Crystal	Symmetry	Case	Functional	Remark	Result	experimental value
(10-11)-oriented Ta2VN3 surface	P-62m, hexagonal	7.2 Å thick	PBEsol	-	theoretical band gap 0.00 eV	-
HfZrTi2O8	Imm2	-	PBE	-	highest zone-centre vibration of the computed cell 772.9 cm⁻¹	-
KLaHf2O6	I-42m	(100) surface, 5.7 Å film	r2SCAN+D3(BJ)	-	electron affinity 1.32 eV	-
PtSeTe	P3m1, trigonal	nanosheet, 3-layer	r2SCAN	-	theoretical band gap 0.00 eV	-
HfSSe	P-6m2, hexagonal	-	PBE+D3(BJ)	-	lattice constant a 3.569 Å; lattice constant c 12.33 Å	-
TaGeSi	Fdd2	(010) surface, 6.5 Å film	PBE	-	work function 4.44 eV	-
Cs6TeSF2	Fm-3m, cubic	-	RPBE	-	theoretical band gap 1.78 eV	-
Ge2NBr	Pmn21	sheet, 1 layer	LDA	-	ionization potential 5.38 eV	-
(10-10)-oriented Ta5NbN6 surface	P-62m, hexagonal	13.5 Å thick	r2SCAN	-	work function 4.64 eV	-
(010)-oriented Ta2MoCN2 surface	Amm2, orthorhombic	18.2 Å thick	PBEsol	-	work function 4.44 eV	-
ZrGeSi4O12	C222, orthorhombic	-	PBEsol	-	density 2.732 g/cm³; mean distance to the nearest neighbour 1.644 Å; lattice constant a 5.167 Å; lattice constant b 9.410 Å; lattice constant c 11.71 Å; mean distance from Zr to its 4 nearest neighbours 1.938 Å	-
ordered Ga0.5Al0.5N	Pmn2_1, orthorhombic	-	PBE	-	volume 11.2 Å³ per atom	-
gold (Au)	I4/mmm, tetragonal	substitutional Li, +1.6% biaxial strain in the (001) plane, 1/27 doping	PBE	doubtful: the k-mesh, or the interpolation on it, may be too coarse	density of states within about 0.4 eV of the Fermi level 0.265 states/eV per atom	-
lead monoxide (PbO)	P4/nmm, tetragonal	nanosheet, 4-layer	rVV10	-	electron affinity 2.95 eV	-
ordered CuBr0.5Cl0.5	Cm, monoclinic	-	PET-OMAD-S (machine-learned potential)	-	volume 20.1 Å³ per atom	-
ordered Al0.5In0.5Sb	P4/mmm, tetragonal	-	PET-OMat-S (machine-learned potential)	-	energy of mixing from InSb and AlSb in the Fm-3m structure 41.26 meV/atom	-
TaPbSe2	P-6m2, hexagonal	-	LDA	-	energy of formation -0.71 eV per atom	-
3R-niobium disulphide	-	nanosheet, 1L nanosheet	r2SCAN+D3(BJ)	-	cleavage energy 0.44 J/m²	-
Cu6AlSn	Pmm2	-	LDA	doubtful: it includes the strain energy of another functional's geometry	energy of formation -0.07 eV per atom	-
(100)-oriented ordered Mg0.2Zn0.8O surface	C2/m, monoclinic	4.3 Å thick	r2SCAN	-	electron affinity 4.87 eV	Mg0.2Zn0.8O (P63mc): electron affinity = 3.7 eV (film, UPS and UV-vis Tauc gap)
tantalum(V) oxide (Ta2O5)	Cmmm, orthorhombic	(010) slab, 6.4 Å thick	HSE06@PBE	-	theoretical band gap 3.83 eV	bulk Ta2O5 (phase not stated): band gap = 3.9 eV
(11-20)-oriented Ge2SiC surface	R3m, rhombohedral	3.5 Å thick	PBEsol	-	electron affinity 4.05 eV	-
lanthanum hexaboride (LaB6)	Pm-3m, cubic	neutral interstitial B, calculated in a cell of 28 atoms	rSCAN	-	density of states within about 0.4 eV of the Fermi level 0.130 states/eV per atom	-
(11-20)-oriented NiAs-type platinum monobismuthide surface	P6_3/mmc, hexagonal	8.7 Å thick	PBE	-	density of states within about 0.2 eV of the Fermi level 0.527 states/eV per atom	-